DFT results

* tetragonal LiBiSe<sub>2</sub> (space group I4<sub>1</sub>/amd, No. 141): HSE06 calculated smallest valence-to-conduction band separation at the same k-point 1.03 eV
* alpha-SrHfSe<sub>3</sub>: r²SCAN+rVV10, averaged at 300 K direction-averaged hole mass 0.44 m_0
* marcasite RuP<sub>2</sub>: r2SCAN V/N 14.6 Å^3/atom [experiment: volume 14.42 Å³/atom (diffraction)]
* tetragonal Sr<sub>2</sub>ZrGeO<sub>6</sub> (space group I4/m, No. 87): r2SCAN magnetic moment 0.00 Bohr magnetons per atom
* rhombohedral K<sub>2</sub>LiAlH<sub>3</sub>F<sub>3</sub> (space group R-3m, No. 166): the Bethe-Salpeter equation (on r²SCAN's bands) total oscillator strength f<sub>tot</sub> of the first bright exciton 1.44 per nm³, E(S<sub>1</sub>) − E(T<sub>1</sub>) 368.9 meV, f<sub>osc</sub> (first bright exciton, optimal polarization) 2.2 per nm³, BSE binding energy of the lowest singlet exciton 1.134 eV, splitting between the lowest singlet and the lowest bright exciton 792 meV
* rhombohedral ZrNBr (space group R-3m, No. 166): r²SCAN+rVV10 magnetic moment 0.00 Bohr magnetons per atom
* orthorhombic SrYO<sub>2</sub>I (space group Cmcm, No. 63): HSE06 calculated smallest valence-to-conduction band separation at the same k-point 4.35 eV, mass density 4.79 g/cm^3, formation energy with respect to competing phases 103 meV atom⁻¹
* triclinic Hg<sub>3</sub>TaOF<sub>5</sub> (space group P1, No. 1): r²SCAN+rVV10 mass density 7.64 g/cm^3, formation energy with respect to competing phases 25 meV atom⁻¹, cohesion energy 4.05 eV atom⁻¹
* WH (space group P63/mmc): phonons alone in PBEsol, at 300 K electron λ<sub>mfp</sub>(300 K) 6.8 nm
* tetragonal Mg<sub>2</sub>NiH<sub>4</sub> (space group P-42<sub>1</sub>c, No. 114): r2SCAN E<sub>f</sub> -0.27 eV atom⁻¹
* tetragonal SrPbAlNbO<sub>6</sub> (space group P4<sub>2</sub>/mmc, No. 131): at 0 K, the Pockels tensor largest clamped electro-optic coefficient 0.00 pm/V, maximum ratio of clamped n³r to the dielectric constant in the field direction 0.00 pm/V, constant-strain EO figure of merit n³r in the most favorable direction 0.0 pm/V
* monoclinic Li<sub>10</sub>Hf<sub>2</sub>MoN<sub>8</sub> (space group P2<sub>1</sub>/m, No. 11): r2SCAN V/N 9.9 Å^3/atom
* Li2CdSiO4 (space group I-4): r²SCAN+rVV10 E<sub>f</sub> -2.37 eV atom⁻¹
* scheelite-type ZrGeO<sub>4</sub>: r²SCAN, of the electrons alone, at long wavelengths refractive index 2.129, birefringence Δn 0.058
* NaAgSn2Te4 (space group R-3m): r²SCAN+rVV10 magnetic moment 0.00 Bohr magnetons per atom
* hexagonal KMo<sub>3</sub>S<sub>3</sub> (space group P6<sub>3</sub>/m, No. 176): r2SCAN magnetic moment 0.00 Bohr magnetons per atom
* cryolite-type Na<sub>3</sub>AlH<sub>6</sub>: r²SCAN+rVV10 E<sub>f</sub> -0.28 eV atom⁻¹ [experiment: formation enthalpy -238 kJ/mol]
* HfZr2Cl6 (space group Cm): r²SCAN+rVV10 E<sub>f</sub> -1.99 eV atom⁻¹
* orthorhombic MgGa (space group Pmma, No. 51): r2SCAN V/N 18.5 Å^3/atom [experiment: MgGa (I41/a): volume 19.16 Å³/atom (diffraction)]
* RhTe6Br3 (space group R-3c): r²SCAN+D4 minimum VB1–VB2 splitting over states near the VBM 0.00 eV, smallest principal effective mass of holes 0.89 m_0, highest hole effective mass in any crystal direction 1.12 m_0, energy separation to the next band at the valence band maximum 0.00 eV, absolute CBM offset between spin channels 0.00 eV, average effective mass of the heavier carrier 0.95 m_0
* ThPtGe (space group F-43m): HSE06 calculated smallest valence-to-conduction band separation at the same k-point 0.87 eV
* γ-BaP<sub>2</sub>O<sub>6</sub>: r²SCAN+rVV10 calculated smallest valence-to-conduction band separation at the same k-point 6.36 eV
* RbBa3Bi4O12 (space group R32): r2SCAN transparency bandwidth above the lowest plasmon energy 0.55 eV, photon-energy span of the hyperbolic band 0.00 eV, C*<sub>ab</sub> 19, lightness L* 32, colour coordinate a* -10, b* component in CIE L*a*b* color space -17
* trigonal NaCu<sub>4</sub>S<sub>4</sub> (space group P-3m1, No. 164): r²SCAN+rVV10 E<sub>f</sub> -0.48 eV atom⁻¹
* rhombohedral Ac<sub>2</sub>PBr (space group R-3m, No. 166): PBEsol ω<sub>log</sub> 8.9 meV, λ<sub>ep</sub>⟨(ħω)²⟩ 40 meV²
* tetragonal LiN<sub>3</sub> (space group I-4m2, No. 119): r2SCAN mass density 1.53 g/cm^3, formation energy with respect to competing phases 74 meV atom⁻¹, cohesion energy 4.13 eV atom⁻¹ [experiment: LiN3 (C2/m): density 1.83 g/cm³ (298 K)]
* Sn(NH3)Br2 (space group Cm): r²SCAN+rVV10 mass density 3.73 g/cm^3, formation energy with respect to competing phases -13 meV atom⁻¹, cohesion energy 3.23 eV atom⁻¹
* hexagonal ZrI<sub>2</sub> (space group P6<sub>3</sub>/mmc, No. 194): HSE06+D3 calculated smallest valence-to-conduction band separation at the same k-point 1.42 eV, mass density 6.73 g/cm^3, formation energy with respect to competing phases -78 meV atom⁻¹ [experiment: ZrI2 (α (β-MoTe2 type), P21/m): band gap 0.1 eV (approximate, electrical)]
* BaNiSb3 (space group Pm-3m): r²SCAN+rVV10 E<sub>f</sub> -0.31 eV atom⁻¹
* orthorhombic LuAcS<sub>3</sub> (space group Pnma, No. 62): an optimally tuned hybrid (PBE-based, with a spin-orbit correction) min. direct gap minus E<sub>g</sub> (optimally tuned hybrid DFT) 0.00 eV
* orthorhombic LuAlC (space group Cmcm, No. 63): r²SCAN+rVV10 minimum directional plasma frequency 2.33 eV, highest Drude plasma frequency along any direction 3.54 eV, rms electron velocity at the Fermi level 6.55 10⁵ m/s, ρλ 40.8 10⁻¹⁶ Ω m², ρ<sub>0λ</sub> along the optimal transport axis 29.6 10⁻¹⁶ Ω m², resistivity–mean free path product along the least favorable axis 53.7 10⁻¹⁶ Ω m²
* monoclinic TaSe<sub>2</sub>Br<sub>2</sub> (space group C2/m, No. 12): HSE06+D3 magnetic moment 0.00 Bohr magnetons per atom